PBE+D3(BJ) predicts that Sn3ZnO4 [I4mm] has a lattice parameter along the a axis of 5.442 Å, a lattice parameter c of 9.213 Å, a ρ_calc of 5.910 g/cc, an average distance from each atom to its closest neighbor of 2.102 Å and an avg. interlayer spacing of 4.606 Å.
As measured, Cu (Fm-3m) has a = 3.608 Å. PBEsol gives Cu [Fm-3m] a lattice parameter along the a axis of 3.562 Å.
r2SCAN+D3(BJ) predicts that an Al_Mo center (site 1 of 3) in Mo3 Nb1 S8 [Pmm2] (substituted fraction x = 1/6) has a lattice parameter along the a axis of 3.246 Å, a unit-cell edge length b of 12.11 Å, a lattice parameter c of 5.626 Å, a mean distance between the dopant and its 6 nearest neighbours of 2.417 Å and a volume change per atom of 1.666 %.
PBE predicts that C1 Ge2 Si3 [Imm2] has a lattice parameter along the a axis of 3.640 Å, a unit-cell edge length b of 11.03 Å, a lattice parameter c of 5.208 Å, a ρ_calc of 3.837 g/cc, an average distance from each atom to its closest neighbor of 2.095 Å and a shortest interatomic distance d_min of 1.916 Å.
PBE gives ordered Sn0.25Si0.75O2 [P2/m] a lattice parameter along the a axis of 4.351 Å, a unit-cell edge length b of 2.833 Å, a lattice parameter c of 8.854 Å, a ρ_calc of 5.035 g/cc, an average distance from each atom to its closest neighbor of 1.828 Å and an average nearest-neighbor distance around Sn (CN = 6) of 2.037 Å.
PBE predicts that Hf1 O8 Si2 Zr1 [I-4m2] has a lattice parameter along the a axis of 6.648 Å and a lattice parameter c of 6.019 Å.
PBEsol gives a Ga_Si center in Mg2 O6 Si1 Ti1 [R3] (substituted fraction x = 1/4) a lattice parameter along the a axis of 4.984 Å, a lattice parameter c of 13.27 Å, a mean distance between the dopant and its 6 nearest neighbours of 1.973 Å and a volume change per atom of 2.460 %.
PBE predicts that Cd substituting for Fe in KFeTe2 [C2/c] (under +3% of biaxial strain in the (010) plane, 1 in 8) has a lattice parameter along the a axis of 8.035 Å, a unit-cell edge length b of 12.43 Å, a lattice parameter c of 6.110 Å, a mean distance between the dopant and its 4 nearest neighbours of 2.830 Å and a volume change per atom of -0.141 %.
PBE gives an As_Sn center in ordered Sn0.125Ge0.875 [Pmm2] (substituted fraction x = 1/4) a lattice parameter along the a axis of 4.143 Å, a unit-cell edge length b of 8.307 Å, a lattice parameter c of 5.877 Å, a mean distance between the dopant and its 4 nearest neighbours of 2.559 Å and a volume change per atom of -0.393 %.
PBEsol gives a Ge_Al center (site 1 of 2) in Al2 Mo3 Nb3 [Pmm2] (25% Ge substitution) a lattice parameter along the a axis of 5.017 Å, a unit-cell edge length b of 5.026 Å, a lattice parameter c of 5.024 Å, a mean distance between the dopant and its 12 nearest neighbours of 2.806 Å and a volume change per atom of -0.433 %.
Experimentally, unstrained La1 O1 P1 Zn1 (tetragonal, isostructural with LaFePO, P4/nmm) has a = 4.042, c = 8.906 Å (300 K, powder XRD). PBE predicts that La1 O1 P1 Zn1 [P4/nmm] (at a (001) biaxial strain of -2.4%, indices referred to the ordered structure's axes) has a lattice parameter along the a axis of 3.948 Å and a lattice parameter c of 9.129 Å.
r2SCAN gives Al1 As2 In2 Sb1 [P3m1] a lattice parameter along the a axis of 4.320 Å and a lattice parameter c of 10.64 Å.